Calculations on NaHoF4 (sodium holmium fluoride) (P-1) with r2SCAN0 (remark: 4f levels left out) yield a computed least direct gap of 10.49 eV.
With r2SCAN, we obtain for KAsP2S6 (P1) a computed least direct gap of 2.46 eV.
Calculations on V2O5 (P4) with HSE06 yield a computed least direct gap of 2.63 eV. Experiment gives V2O5 (Pmmn) a smallest direct gap of 2.3 eV (powder, diffuse reflectance).
With r2SCAN+D4, we obtain for Sb2S3 (antimony trisulfide) (R-3m) a computed least direct gap of 0.61 eV. Experimentally, Sb2S3 (Pnma) has a smallest direct gap of 1.72 eV (single crystal, optical absorption).
With HSE06, we obtain for NdSb5O12 (R-3m) (remark: 4f levels left out) a computed least direct gap of 4.91 eV and a computed band gap with spin-orbit coupling of 4.65 eV.
Calculations on Cs3ZrTeI5 (Cmmm) with HSE06 yield a computed least direct gap of 1.83 eV and a computed band gap with spin-orbit coupling of 1.63 eV.
Calculations on GeSiO4 (Cmmm) with HSE06 yield a computed least direct gap of 5.29 eV.
Calculations on LaMgP2 (P21/c) with HSE06 yield a computed least direct gap of 0.97 eV.
With r2SCAN, we obtain for Al5Nb3O12 (P-3c1) a computed least direct gap of 2.09 eV and a computed band gap with spin-orbit coupling of 2.00 eV.
Calculations on HfAs2S2 (R-3m) with HSE06 yield a computed least direct gap of 1.46 eV.
With HSE06, we obtain for Ca2AlSiAs (P63mc) (no spin) a computed least direct gap of 1.28 eV and a density of 2.92 g/cm³.
Calculations on MoB2S4 (R-3m) with HSE06 yield a computed least direct gap of 2.44 eV.